Simulation summary

| Formula | Space group | Case | Theory | Remark | Result | expt. |
|---|---|---|---|---|---|---|
| the aqueous cleavage of the Si-N bond of Si(NHSiH3)3-NH2 (a cluster model of silicon nitride) by H2F3⁻ | - | 3 further explicit waters, etchant at 1 mol/L, associative path | ωB97M-V/C-PCM//B3LYP-D4 | this method missed its lab check | Gibbs energy of the reactant complex relative to the separated reactants (25 °C) 16.5 kJ/mol; Gibbs energy of the first transition state relative to the separated reactants (Si-F forms, 25 °C) 35.8 kJ/mol; Gibbs energy of the intermediate relative to the separated reactants (adduct, 25 °C) -29.2 kJ/mol; Gibbs energy of the second transition state relative to the separated reactants (Si-N breaks and H transfer, 25 °C) -11.7 kJ/mol; Gibbs energy of the product complex relative to the separated reactants (25 °C) -65.9 kJ/mol | - |
| intralayer H interstitial in free-standing monolayer 2H-MoSe2 | - | - | r2SCAN+rVV10 | not checked against measurements | binding energy of the free neutral atom to the sheet (positive if bound) 1.07 eV | - |
| an interstitial O2 molecule in amorphous In-Ga-Zn oxide (In:Ga:Zn = 5:1:6) | - | at a site beside a void where it rests at charge 0 as a triplet O2 molecule, with O bonded to Zn at 2.33 Å, and O bonded to In at 2.56 Å | HSE06 | a learned potential made the glass; not checked against measurements, and a related check on crystals missed; one site in one model | transition level below conduction band (0/-2) 0.50 eV | - |
| bromellite (beryllium oxide) | - | Si_Be center, defect charge +2, concentration 1e20 cm⁻³, carrier-phonon scattering not included | r2SCAN + T-matrix and Boltzmann transport | this method missed its lab check on dopants that give free carriers; the defect's scattering is probably a little low | mean phonon-defect scattering rate from the force-constant change alone (3 THz) 0.12 ns⁻¹; mean phonon-defect scattering rate from the force-constant change alone (4 THz) 0.42 ns⁻¹; mean phonon-defect scattering rate from the force-constant change alone (6 THz) 2.4 ns⁻¹; mean phonon-defect scattering rate from the force-constant change alone (8 THz) 8.5 ns⁻¹; mean phonon-defect scattering rate from the force-constant change alone (12 THz) 62 ns⁻¹; mean phonon-defect scattering rate from the force-constant change alone (16 THz) 170 ns⁻¹ | - |
| amorphous HfO2 with 6.7 OH/nm² | - | reaction Hf(NMe2)4 → Hf(NMe2)3* + NMe2* (Hf(NMe2)4 = tetrakis(dimethylamido)hafnium), 1.19 nm² periodic slab model | ωB97M-V//r2SCAN+rVV10 | not checked against measurements; one patch of a glass that a learned potential made | reaction energy (from the separated reactants to the adsorbed products) -1.49 eV | - |
| amorphous organosilicate dielectric (SiCOH) containing one -CH3 group per silicon atom (simulated as Si22C22O33H66) | - | reaction Si-O + HCl → Si-Cl + H-O of one molecule with one Si-O bond, at one 1.64 Å bond picked for a low transition state, with the attacked Si bonded to O at 1.62, O at 1.64, O at 1.65 and C at 1.84 Å, and the leaving O to 2 Si at an angle of 127° to the bond | PBE0-D3(BJ) on r2SCAN+rVV10 geometries | the same calculation in r2SCAN+rVV10 missed its lab check on reaction energies; the glass is a bond-switching model | reaction energy (from the free gas and the empty glass, negative if favourable) 0.01 eV | - |
| CuAu-ordered GaAlAs2 | P-4m2 | Ta on Ga's site, an ordered alloy | DD-RSH-CAM | - | emission width at 300 K (electron capture at charge +1) 0.21 eV | - |
| BN | F-43m | P on N's site | r2SCAN | - | unpaired electrons (charge +1) 1; unpaired electrons (charge 0) 0.0; local moment on the P atom (charge +1, in its PAW sphere) 0.16 μB | - |
| wurtzite GaN | P63mc | interstitial Mo, net spin 3 μB at charge +3 and 2 μB at charge +2 | DD-r2SCAN | such values missed their lab check | relaxation energy (charge +3, from the geometry of charge +2) 0.76 eV; Huang Rhys factor (charge +3, from the geometry of charge +2) 21; effective phonon energy (charge +3, along the +3/+2 configuration coordinate) 32 meV; relaxation energy (charge +2, from the geometry of charge +3) 0.73 eV; Huang Rhys factor (charge +2, from the geometry of charge +3) 20; effective phonon energy (charge +2, along the +3/+2 configuration coordinate) 32 meV | - |
| amorphous AlN | - | reaction Al-N + H2 → Al-H + H-N of one molecule with one Al-N bond, at one 1.9 Å bond picked as typical, with the attacked Al bonded to 4 N, and the leaving N to 4 Al at angles of 112°, 116° and 121° to the bond | r2SCAN on r2SCAN+rVV10 geometries | not checked against measurements; a learned potential made the glass; the search is unsure in glasses with a metal | energy of the molecule beside the bond before it reacts (relative to the free gas and the empty glass) 1.28 eV | - |
| AlF* → Al* + F* on RhAl(110) (Al/Rh termination) | - | - | RPBE//rev-vdW-DF2 | this method puts whole depositions too far uphill | reaction energy (each species adsorbed separately) 1.56 eV | - |
| amorphous 1:1:2 indium-gallium-zinc oxide | - | O atom (bonded to 3 In and 1 Zn; to 2 In and 2 Zn without the defect; 3.59 Å from the defect) at an O vacancy (charge +2; the missing O was bonded to 3 In and 1 Zn; nearest metals In at 2.1 Å, In at 2.2 Å, Zn at 2.4 Å, In at 2.8 Å and Zn at 3.5 Å) | LAK on r2SCAN geometries | such values missed their lab check; a learned potential made the glass; includes a lasting rearrangement of the glass | quadrupole coupling C_Q of ¹⁷O 2.03 MHz | - |
| gaseous HfCl2Br2 | - | name: dibromodichlorohafnium | PBE0-D3(BJ)//ωB97X-D3(BJ) | not checked against measurements | vertical ionization energy 10.69 eV; adiabatic ionization energy 10.40 eV; vertical electron affinity 0.74 eV; adiabatic electron affinity 1.21 eV; anion vertical detachment energy 2.24 eV | - |
| (101) surface of α-cristobalite SiO2 bearing 2.4 trimethylsiloxy and 2.4 OH groups per square nanometer | - | F atom (in C4F6; bonded to C; F-C 1.31 Å; one of 3 alike) of reacted hexafluorobutadiene (turned into C5H3F6 (with CH3 from the slab, on Si)), adsorbate coverage of 0.61 per nm² | PBEsol ΔSCF on r2SCAN+rVV10 geometries | its lab check passed, but had no case like this; one of several forms of this termination; other products may be lower | core-level F 1s binding energy (from the vacuum level of the adsorbate-free surface, calibrated to one measured line) 693.03 eV | - |
| gaseous InMe(NH3)⁺ | - | doublet, cation of: ammine(methyl)indium | ωB97X-D3(BJ) | - | zero-point energy 1.983 eV | - |
| amorphous In-Ga oxide (In:Ga = 1:1) | - | O atom (bonded to 2 In and 1 Ga at 1.87 to 2.19 Å), defect-free, quenched sample 3 | HSE06 on r2SCAN geometries | such values missed their lab check; a learned potential made the glass | quadrupole coupling C_Q of ¹⁷O 6.43 MHz | - |
| reaction Co(PF3)* → Co* + PF3* on Al/Co-terminated CoAl(110) | - | - | harmonic transition-state theory on optB88-vdW//rev-vdW-DF2 | the same calculation in rev-vdW-DF2 missed its lab check on barriers; the saddle has no imaginary mode on a rigid slab; an earlier saddle may be higher; the saddle is mainly another motion than the bond's breaking | log10 of the forward rate constant in s⁻¹ (200 °C) 12.6; log10 of the forward rate constant in s⁻¹ (300 °C) 12.6; log10 of the forward rate constant in s⁻¹ (400 °C) 12.5 | - |
| pristine RuAl (110) facet | - | C atom (in C8H10O2Ru; bonded to O and Ru, and to 2 Ru and Al of the surface; one of 2 alike) of reacted tricarbonyl(2,3-dimethylbutadiene)ruthenium (split into C8H10O2Ru (on Al and Ru) and CO (on Ru)), adsorbate coverage of 1.00 per nm² | r2SCAN+rVV10 | other products may be lower | bond length C-O 1.24 Å; bond length C-Ru 2.01 Å; shortest bond length C-Ru (to the surface) 2.12 Å; longest bond length C-Ru (to the surface) 2.29 Å; bond length C-Al (to the surface) 2.28 Å; height above the adsorbate-free surface's top heavy atom 1.7 Å | - |
| polar orthorhombic (Pca21) ZrO2 with Mn on 9.38% of the cation sites and compensating vacancies on 4.69% of the O sites | - | cell and ions relaxed to zero stress, single Zr29Mn3O61 SQS cell | r2SCAN+rVV10 | not checked against measurements; a more distorted form of the stress-free polar phase is lower | mean optical permittivity 5.01 | - |
| Ni(PF3)4 dissociation into Ni(PF3)3 and PF3 on the Ni-terminated (100) surface of δ-Ni2Si (lattice axes b < a < c) | - | - | harmonic transition-state theory on RPBE//rev-vdW-DF2 | the barrier may be too low, as DFT didn't follow the whole path; no saddle, as the path falls straight to the products; a reactant or product has no intact minimum; the reactant is unbound in this method, so this means little | log10 of the forward rate constant in s⁻¹ (200 °C) 5.3; log10 of the forward rate constant in s⁻¹ (300 °C) 6.4; log10 of the forward rate constant in s⁻¹ (400 °C) 7.1 | - |
| monoclinic molybdenum phosphide Mo8P5 | Pm | - | r2SCAN+rVV10//rev-vdW-DF2 | not checked against measurements | energy of formation (from solid Mo and black phosphorus) -0.5 eV/atom | - |
| reduced-density amorphous InGaZnO4 (ρ = 4.75 g cm⁻³) | - | Zn atom (bonded to 3 O; 3.68 Å from the defect) at an O vacancy holding two H (charge 0; as two H on metals; the missing O was bonded to 2 In, 1 Ga and 1 Zn; nearest metals Zn at 2.0 Å, Ga at 2.4 Å, In at 2.5 Å, In at 2.5 Å and Ga at 3.3 Å) | r2SCAN | such values missed their lab check; a learned potential made the glass | quadrupole coupling C_Q of ⁶⁷Zn -49.2 MHz; field-gradient asymmetry η 0.70 | - |
| dangling bond of N3≡Ga• type near the SiO2 interface with both polar faces of Al0.25Ga0.75N | - | 0.6 Å into the Al0.25Ga0.75N from interface 1, the metal face, (0001), of Al0.25Ga0.75N against SiO2, total charge 0, reaction: Ga• + H2O → Ga-OH + H | RPBE | one path at one site in one model; the released atom ends up bonded, not free; may include a change elsewhere in the stack; the reactants have a lower arrangement; the products have a lower arrangement; not checked against measurements | reaction energy (final less initial state) 1.43 eV | - |
| elementary step N2H4* → NH2NH* + H* on NH-covered Rh(211) with 9.4 preadsorbed NH per nm² | - | periodic surface cell of 1.07 square nanometres | rev-vdW-DF2 | not checked against measurements | reaction energy (each species adsorbed separately) -0.18 eV | - |
| CsCl-type GaRu | - | - | PBEsol | - | lattice constant a 2.9902 Å | a = 3.01 Å (diffraction) |
| reaction Ru(CH3)Cp(CO)2* + O* → Ru(cyclo[CCHCHCHCH])(CH3)(CO)2* + OH* on Ru(0001) | - | - | harmonic transition-state theory on RPBE//rev-vdW-DF2 | - | log10 of the forward rate constant in s⁻¹ (200 °C, per site at unit coverages) -0.4; log10 of the forward rate constant in s⁻¹ (300 °C, per site at unit coverages) 1.9; log10 of the forward rate constant in s⁻¹ (400 °C, per site at unit coverages) 3.6; log10 of the backward rate constant in s⁻¹ (300 °C, per site at unit coverages) -3.5 | - |
| rutile-structured TiO2 with Ti-site Sn substitution (5 in 8 f.u.) | - | one quasi-random cell, stress-free, space group Imm2, the ideal rutile cell's axes a ≤ b, single domain at 0 K and fixed strain | r2SCAN+rVV10 with PBEsol's Born charges and ε∞ | this method missed its lab check; seems to include a switch that may be irreversible; the cell is polar, so this may be a frozen ferroelectric's response; undoped rutile TiO2 comes out much too soft | permittivity between fields of ±1 MV/cm (along b) 99.2; polarization induced by 1 MV/cm (along b, in the stiffer sense) 2.60 μC/cm²; energy density stored at 1 MV/cm (along b, in the stiffer sense) 1.26 J/cm³; polarization induced by 1 MV/cm (along b, in the softer sense) 14.79 μC/cm²; energy density stored at 1 MV/cm (along b, in the softer sense) 1.26 J/cm³ | - |
| formation of the InI⁺/Cl⁻ ion pair in electron collisions with free InClI molecules | - | - | B2GP-PLYP-D3(BJ)//ωB97X-D3(BJ) | not checked against measurements | thermochemical threshold energy at 0 K 7.16 eV | - |
| the gas-phase ion-pair formation e⁻ + i-C3F7OCH3 → CF3CF(O)CF3⁻ + CH3⁺ + e⁻ | - | parent molecule: heptafluoroisopropyl methyl ether | B2GP-PLYP-D3(BJ)//ωB97X-D3(BJ) | not checked against measurements | thermochemical threshold energy at 0 K 9.09 eV | - |
| SiO2 on (001) germanium | - | Si atom (bonded to 1 H at 1.48 Å, 2 O at 1.60 to 1.63 Å and 1 Ge at 2.38 Å; 1.1 Å into the amorphous SiO2 from the interface) in a stack | PBEsol ΔSCF on HSE06 geometries | atoms' shifts narrowly missed their lab check; one small model of the interface; the frozen core made Si's shifts 12% too large in test molecules | core-level Si 2p binding-energy shift (relative to the mean line inside the amorphous SiO2) -1.75 eV; initial-state part of the Si 2p shift (relative to the mean line inside the amorphous SiO2) -0.39 eV; final-state (screening) part of the Si 2p shift (relative to the mean line inside the amorphous SiO2) -1.36 eV | - |
| Si(110) with one H on every top Si atom after H→Br exchange of 9.6 per nm² | - | removal of one surface atom as SiBr(g), in-plane supercell area: 1.25 nm2 | rev-vdW-DF2//r2SCAN+rVV10 | not checked against measurements; a rebuilt layer, which a real surface needn't reach; an upper bound | removal energy (at the easiest site found, with any ligands taken from the surface) 4.80 eV | - |
| the reaction CH2C* → CHC* + H* on Al-terminated γ-TiAl(110) | - | - | rev-vdW-DF2 | not checked against measurements | reaction energy (each species adsorbed separately) -0.52 eV | - |